Computed values

## PbAl2ZrO6 [Imm2]
PW91 results
calculated band gap E_g: 2.31 eV

## Co2LaAs2 [I4/mmm], +3% (001) biaxial strain
DFT (PBEsol) results
calculated band gap E_g: 0.00 eV

## HfZrO4 [Cmmm], -0.8% uniaxial strain along [001]
HSE06@PBE results
calculated band gap E_g: 5.62 eV

## Nb4TiCN4 [C2/m], +2% strain applied along the [100] axis
DFT-LDA results
calculated band gap E_g: 0.00 eV

## W4S5Se3 [P3m1], ε_biax = -3% in the (0001) plane, all other strains zero
PBE0 results
calculated band gap E_g: 1.66 eV

## ZrHfSi2 [Pmn21]
DFT (PBE) results
calculated band gap E_g: 0.00 eV

## CsNiCl3-type CdCsBr3
DFT (PBEsol) results
calculated band gap E_g: 2.82 eV
lab value: optical gap = 4.1 eV (experimental value quoted from earlier work)

## Cu3Ru [Cmmm], with the lattice vectors of CoCu3
DFT (PBE) results
calculated band gap E_g: 0.00 eV

## B3N2As [P-6m2]
DFT-LDA results
remark: doubtful: the gap is so narrow that the bands may be crossed or inverted
calculated band gap E_g: 0.08 eV

## Ga2InSb3 [Imm2], -2% (001) biaxial strain
PBE+D3(BJ) results
calculated band gap E_g: 0.00 eV

## Mo4Se7Te [Pm]
HSEsol results
calculated band gap E_g: 1.12 eV

## PbHfSr2O6 [P4/mmm]
WC results
calculated band gap E_g: 1.59 eV